Calculated properties

According to SCAN+rVV10, Rb$_{4}$HClBr$_{2}$ (P2/m) has a mean atomic volume of 35.8 A^3/atom.
At the DFT (PBEsol) level, Y$_{3}$AuAg$_{2}$ (P-3m1) shows a lowest zone-centre optic mode frequency (negative when imaginary) of 44.20 cm⁻¹, a 300 K lattice-scattering resistivity in the basal plane of 25.05 μΩ-cm, a phonon-limited resistivity along the c axis at 300 K of 25.71 μΩ-cm, a λ$_{ep}$ of 0.407 and an electron MFP at 300 K of 5.531 nm.
At the optB88-vdW+U level, hexagonal Gd2O3 (P-3m1) (-3.6% biaxial strain in the (10-10) plane) shows a largest local spin magnetic moment μ$_{spin}$ of 6.836 μB.
At the DFT (PBEsol) level, AuAg$_{3}$ (I4/mmm) (-3% equibiaxial strain in (001)) shows a density of electronic states g(E) within roughly 0.2 eV on either side of the Fermi level of 0.253 states/eV per atom, a mean magnitude of the group velocity on the Fermi surface of 13.11 10⁵ m/s, an E(ε) − E(0) of 12.02 meV/atom and a mean in-plane normal stress in the tension-positive convention of -4.062 GPa.
According to HSE06 hybrid DFT, ordered Mg$_{0.5}$Cd$_{0.5}$Se (R3m) has a mean atomic volume of 27.6 A^3/atom.
According to BEEF-vdW, NaZnSb (F-43m) has a ΔE$_{f}$ of -0.21 eV per atom.
At the PET-OMat-S (machine-learned potential) level, Ti4NbWAl6 (C2/m) (remark: without LO-TO splitting) shows a top zone-centre optical mode of 329 cm⁻¹.
At the r2SCAN meta-GGA level, TiAl2Si (I4/mmm) (on the lattice of ZrAl2Si) shows a lowest zone-centre optic mode frequency (negative when imaginary) of 148.2 cm⁻¹, a 300 K lattice-scattering resistivity in the basal plane of 49.63 μΩ-cm, a phonon-limited resistivity along the c axis at 300 K of 36.54 μΩ-cm, a λ$_{ep}$ of 0.564 and an electron MFP at 300 K of 3.761 nm.
At the BLYP level, Sc4Co (I4/m) (remark: doubtful: it includes the strain energy of another functional's geometry) shows a ΔE$_{f}$ of -0.19 eV per atom.
At the HSE06 hybrid DFT level, lanthanum tantalate (LaTaO$_{4}$) (I4$_{1}$/a) (+3.6% equibiaxial strain in (001), other strain components zero) (remark: without LO-TO splitting) shows a top zone-centre optical mode of 820 cm⁻¹. As measured, unstrained LaTaO4 (P21/c) has a highest zone-centre phonon of 832 cm⁻¹ (polycrystal, 97.5% dense, infrared reflectivity fit).
According to DFT (PBEsol), NaMg$_{2}$Cd$_{2}$P$_{3}$ (R-3m) has a hole effective mass m$_{h}$* harmonically averaged over directions of 0.141 mₑ, a G$_{H}$ of 27.26 GPa, a Young's modulus (Voigt–Reuss–Hill average) of 68.01 GPa, an elastic stiffness constant C$_{11}$ of 112.4 GPa and an elastic stiffness constant C$_{12}$ of 44.06 GPa.
At the DFT (PBEsol) level, ThCdNAs (R-3m) shows an elastic stiffness constant C$_{13}$ of 59.24 GPa, an elastic stiffness constant C$_{33}$ of 154.4 GPa, an elastic stiffness constant C$_{44}$ of 53.02 GPa, a ν$_{VRH}$ of 0.281, a speed of sound (longitudinal, polycrystalline) of 4.304 km s⁻¹ and a transverse acoustic velocity v$_{T}$ in polycrystalline form of 2.375 km s⁻¹.